Ir4YB4 (No. 86) | r2SCAN | formation energy -0.6 eV per atom
Zn2NBr (No. 62) | PBE | density 4.98 g/cm³ | energy above competing phases -30 meV/atom | cohesive energy 2.59 eV/atom
orthorhombic ScLaO3 | HSE06 | calculated band gap 5.8 eV; vs measured: band gap 6.0 eV (onset of optical conductivity)
PdBi (Pm-3m) | r2SCAN | magnetic moment 0.0 μB per atom
MoMn4B5 (P-1) | r2SCAN | volume 9 Å³ per atom
NaSCN (No. 62) | r2SCAN | electronic permittivity by r2SCAN 2.67
BiFeO3 (Pnma) | r2SCAN+U | bulk modulus 148 GPa; vs measured: BiFeO3 (R3c): bulk modulus 100 GPa (powder, synchrotron XRD in a diamond anvil cell at room temperature)
SrTc2N4 (Cmm2) | r2SCAN | calculated band gap 0.3 eV
TcWCl6 (No. 12) | r2SCAN+U+rVV10 | calculated least direct gap 0.62 eV
CrCaSb (No. 129) | r2SCAN+rVV10 | largest atomic moment 3.83 μB | magnetisation 0.00 T | lead of parallel spins over the best other order -426 meV per magnetic atom
ThPb (P213) | PBE | formation energy -0.2 eV per atom
rock-salt AgBr (Fm-3m) | HSE06 | calculated least direct gap 3.68 eV | density 6.27 g/cm³ | energy above competing phases 35 meV/atom; vs measured: density 6.473 g/cm³ (rock-salt); AgBr (phase not stated): smallest direct gap 4.44 eV (4.2 K, exciton peak plus binding energy, optical absorption)
SnTiMg (No. 129) | r2SCAN | volume 22 Å³ per atom
AgBiOSe (P4/nmm) | r2SCAN+rVV10 | formation energy -0.8 eV per atom
CeCs2F6 (No. 164) | PBE | calculated band gap 3.1 eV
SnPbO2 (No. 51) | DD-r2SCANH with spin-orbit coupling | calculated band gap 1.2 eV
half-Heusler PdLuSb | HSE06 | magnetic moment 0.0 μB per atom
Fe5Li9O14 (No. 5), double counting: following, kelvin: 1200 | PBEsol+DMFT at 1200 K | magnetic ions' share of the states at the poorer edge of the gap by DMFT, taken as 0 if there is no gap or a wide band sets it 24 %
KH4Cl5 (No. 109) | r2SCAN+rVV10 | volume 24 Å³ per atom
orthorhombic Ca2Ge | r2SCAN | density 3.05 g/cm³ | energy above competing phases -74 meV/atom | cohesive energy 3.41 eV/atom
Fe4SrCsAs4 (No. 123) | r2SCAN | shear modulus 25 GPa | Young's modulus 63 GPa
ZnCs2SiO4 (No. 82) | r2SCANh | calculated band gap 5.7 eV
Na2H5B (No. 7) | HSE06 | calculated least direct gap 5.34 eV
Sn2CdLa2 (No. 83) | PBEsol | density 7.26 g/cm³ | states at Fermi level 0.49 per eV per atom